Calculated properties

formula	space group	system	theory	remark	result	expt.
RbBrF2	R-3m	-	r2SCAN-L	-	calculated minimum direct energy gap 3.055 eV	-
AlScIn2N4	C2/m	-	DD-r2SCANH	-	calculated minimum direct energy gap 3.316 eV	-
tetragonal Ni5V	P4/mmm	-	PBEsol	-	density of states N(E) averaged over approximately EF ± 0.2 eV 1.481 states/eV per atom; spin polarisation near the Fermi level -48.24 %; Voigt–Reuss–Hill shear modulus 96.59 GPa; modulus of elasticity (Hill average) 253.9 GPa; second-order elastic constant C11 388.8 GPa; second-order elastic constant C12 104.7 GPa	-
body-centered cubic gold	-	-	r2SCAN+SOC	doubtful: it includes the strain energy of another functional's geometry	total energy with respect to the face-centered cubic phase 24.59 meV/atom	-
ScIrGa2	Cmcm	at 6 GPa	r2SCAN-L	-	atomic volume 16.0 Å^3/atom	-
rhombohedral Ag2Cl6GeSn	R3	-	HSE06	-	calculated bandgap 4.37 eV	-
cubic sodium tantalum oxide	-	-	revTPSS	-	atomic volume 12.5 Å^3/atom	volume = 12.15 Å³/atom (diffraction)
rhombohedral Co3CuTa2	R-3m	-	r2SCAN	doubtful: the cells may be in different spin or electronic states, so their differences needn't come from the stated change	formation energy 0.00 eV atom⁻¹	-
orthorhombic Al2As2Ga3P3	Imm2	same cell size and shape as In3Al2P3As2	HSE06	-	calculated minimum direct energy gap 1.396 eV	-
hexagonal AgGaTi6	P-6m2	-	PET-OMat-S (machine-learned potential)	-	incompressibility 109 GPa	-
hexagonal Co5Mn	P-62m	-	PBEsol	doubtful	shear sound speed (polycrystalline) 3.804 km/s; Debye characteristic temperature from elastic data 579.0 K	-
cubic AgHfMgZn	F-43m	-	PBEsol	without LO-TO splitting	highest Γ-point phonon frequency 248 cm-1	-
orthorhombic Br2H2Pt	Cmmm	-	LDA	-	density of states N(E) averaged over approximately EF ± 0.2 eV 0.220 states/eV per atom	-
tetragonal CuNb2	I4/mcm	-	r2SCAN	-	density of states N(E) averaged over approximately EF ± 0.2 eV 0.818 states/eV per atom; directionally averaged bare plasma frequency 3.209 eV; basal-plane Drude plasma energy ħω_p 3.248 eV; Drude plasma frequency for light polarized along c 3.131 eV; orientation-averaged ρλ product 15.56 10⁻¹⁶ Ω m²; basal-plane ρλ 15.52 10⁻¹⁶ Ω m²	-
tetragonal Al2As6GaIn3	P-4m2	-	r2SCAN	-	mh* (harmonic average over directions) 0.137 m0	-
Mg4GaSn	P4/mmm	-	r2SCAN+SOC	-	calculated bandgap 0.00 eV	-